Q: What does rVV10 give for a sheet of HfZrSeTe3 (space group Cm) (1 layer)?
A: The heat of formation is -0.80 eV/atom.

Q: What does r²SCAN+D4 give for ordered Sr₀.₅Ca₀.₅O₂ (space group C2/m, #12) (remark: doubtful: it relaxed to a cell whose proportions differ from the given one's by over 8%)?
A: The atomic volume is 13.6 Å³/atom.

Task: estimate the DFT-r2SCAN result for Ru3CuAl8 (space group Immm).
Answer: atomic volume 13.8 Å³/atom

Q: What does DFT-r2SCAN give for a (1 0 0)-oriented surface of SrIrGe₃ (space group I4mm, #107) (6.7 Å film)?
A: The mean nearest-neighbour (NN) spacing is 2.607 Å, the distance between the top and bottom atomic planes of the slab is 4.674 Å and the separation of the closest pair of atoms is 2.404 Å.

Q: What does DFT-PBEsol give for a (112̄0)-oriented surface of RhPt₃ (space group R3̄m, #166) (8.2 Å film)?
A: The surface energy γ is 2.44 J m⁻².

Task: estimate the DFT-r2SCAN result for ordered Ta₀.₇₅Nb₀.₂₅W₂ (space group Cm, #8).
Answer: heat of formation -0.10 eV/atom

Q: What does DFT-r2SCAN give for neutral interstitial O in SrCa₂Pt (space group Pnma, #62) (32-atom cell)?
A: The calculated energy gap between occupied and unoccupied states is 0.000 eV.

Q: What does MACE-MPA-0 (machine-learned potential) give for a (112̄0)-oriented surface of NbPtCu (space group P6̄m2, #187) (8.6 Å film)?
A: The surface energy γ is 1.91 J m⁻².

Q: What does PBEsol+DMFT give for Sn substituting for V in VTe2 (space group P-3m1) (1 in 9)?
A: The highest long-lived on-site d-electron moment in the paramagnetic (PM) phase is 1.540 μB and the maximum short-time (τ = 0) d-shell moment is 2.328 μB.

Q: What does RS-DDH give for a neutral N vacancy (site 2 of 3) in anti-B-sesquioxide-type Mg3N2 (space group C2/m) (45-atom cell) (remark: doubtful: the run may have ended in a false, metastable or unconverged electronic or spin state)?
A: The calculated widest band gap in the vicinity of the Fermi level is 1.720 eV, the calculated energy gap between occupied and unoccupied states is 0.000 eV, the net μ_spin per cell is 0.250 μB and the largest local magnetic moment (spin contribution) is 0.017 μB.
When undoped Mg3N2 (Ia-3) is measured, the band gap is 2.8 eV.

Task: estimate the DFT-HSE06 result for Cr replacing Zn in wurtz-stannite CZSiS (1 in 4) (remark: doubtful: it includes the strain energy of another functional's geometry).
Answer: substitution energy E_sub 0.40 eV

Q: What does MS-B86bl give for a (110) slab of GaGe₂Bi (about 8 Å thick)?
A: The near-Fermi-level density of states (DOS, window half-width ≈ 0.2 eV) is 0.190 states/eV per atom.